Computed values

- rutile-type zirconia (No. 136), +3% (001) biaxial strain: PBEsol theoretical smallest direct gap 3.506 eV [lab value: unstrained ZrO2 (monoclinic, P21/c): smallest direct gap = 5.3 eV (electron energy loss spectroscopy)]
- InAl2P3 (No. 119), at p = 2 GPa: HSE06 theoretical smallest direct gap 2.511 eV
- zinc silicon nitride (No. 166), [11-20] axis strained by +1%, remaining dimensions unchanged: DSH theoretical smallest direct gap 4.583 eV
- InGaS2 (R3m), on the lattice of InGaSe2: HSE06+D3(BJ) theoretical smallest direct gap 1.455 eV
- Pb3HgSn2S6 (C2/m): HSE06 theoretical smallest direct gap 0.764 eV
- ordered Ba0.5Ca0.5Te (No. 123): GLLB-SC theoretical smallest direct gap 3.167 eV
- InGaBAs3 (No. 8), in the InGaBP3 lattice: HSE06 theoretical smallest direct gap 1.051 eV
- Zr2TiSe4S2 (No. 12): HSE06+D3(BJ) theoretical smallest direct gap 0.939 eV
- beta-beryllium oxide, +2.4% (100) biaxial strain: RS-DDH theoretical smallest direct gap 10.20 eV [lab value: unstrained BeO (wurtzite, P63mc): band gap = 10.6 eV]
- Cu2GeS2Se (No. 44): HISS (remark: doubtful) theoretical smallest direct gap 1.252 eV
- zinc molybdate (No. 14), -1% (001) biaxial strain: HISS theoretical smallest direct gap 6.520 eV [lab value: unstrained ZnMoO4 (P2/c): band gap = 3.17 eV (powder, diffuse reflectance)]
- CsBeAs (No. 129): evGW0@r²SCAN theoretical smallest direct gap 1.389 eV